Simulation summary

Task: estimate the DFT-PBE result for TiAgAl2 (space group P4/mmm, tetragonal) (remark: without LO-TO splitting).
Answer: highest optical phonon frequency at Γ 283 cm-1

Task: estimate the DFT-PBEsol result for VNbCN (space group P3m1) (remark: without LO-TO splitting).
Answer: highest optical phonon frequency at Γ 738 cm-1

Task: estimate the MACE-MPA-0 (machine-learned potential) result for ScInN2 (space group R-3m, rhombohedral) (remark: without LO-TO splitting).
Answer: highest optical phonon frequency at Γ 495 cm-1

Q: What does DFT-PBEsol give for K2NiF4-type barium orthostannate (external pressure of 1.5 GPa) (remark: without LO-TO splitting)?
A: The highest optical phonon frequency at Γ is 623 cm-1.

Q: What does DFT-PBEsol give for Ca2PCl (space group R-3m) (remark: without LO-TO splitting)?
A: The highest optical phonon frequency at Γ is 276 cm-1.

Q: What does DFT-PBEsol give for TiNbMoRh (space group F-43m, cubic) (remark: without LO-TO splitting)?
A: The highest optical phonon frequency at Γ is 242 cm-1.

Q: What does MACE-MPA-0 (machine-learned potential) give for MoCoCu2 (space group P4mm, tetragonal) (remark: without LO-TO splitting)?
A: The highest optical phonon frequency at Γ is 210 cm-1.

Q: What does DFT-PBEsol give for LaNi2Si2 (space group I4/mmm, tetragonal) (remark: without LO-TO splitting)?
A: The highest optical phonon frequency at Γ is 342 cm-1.

Q: What does DFT-PBEsol give for magnesium oxide (remark: without LO-TO splitting)?
A: The highest optical phonon frequency at Γ is 393 cm-1.
As measured, MgO (Fm-3m) has a highest zone-centre phonon of 396 cm⁻¹ (rocksalt, single crystal, 300 K, infrared spectroscopic ellipsometry).

Task: estimate the PET-OMAD-S (machine-learned potential) result for LuYO3 (space group P3m1, trigonal) (remark: without LO-TO splitting).
Answer: highest optical phonon frequency at Γ 486 cm-1

Q: What does DFT-PBEsol give for antifluorite potassium sulfide (remark: without LO-TO splitting)?
A: The highest optical phonon frequency at Γ is 166 cm-1.

Q: What does DFT-PBEsol give for GaAl2As3 (space group I-4m2, tetragonal) (remark: without LO-TO splitting)?
A: The highest optical phonon frequency at Γ is 383 cm-1.

Q: What does PBE+D3 give for MgHgS2 (space group P-4m2, tetragonal) (remark: without LO-TO splitting)?
A: The highest optical phonon frequency at Γ is 371 cm-1.

Q: What does DFT-PBEsol give for hcp zinc (external pressure of 4 GPa) (remark: without LO-TO splitting)?
A: The highest optical phonon frequency at Γ is 162 cm-1.
When Zn (hcp, P63/mmc) at ambient pressure is measured, the highest zone-centre phonon is 4.57 THz, or 152 cm⁻¹ (80 K, Γ3+ mode).

Q: What does MACE-MPA-0 (machine-learned potential) give for Pd2BC2 (space group I4/mmm) (remark: without LO-TO splitting)?
A: The highest optical phonon frequency at Γ is 1330 cm-1.

Task: estimate the DFT-PBE result for AlBP2 (space group P-4m2, tetragonal) (biaxial ε∥ = -0.75%, (110) plane) (remark: without LO-TO splitting).
Answer: highest optical phonon frequency at Γ 661 cm-1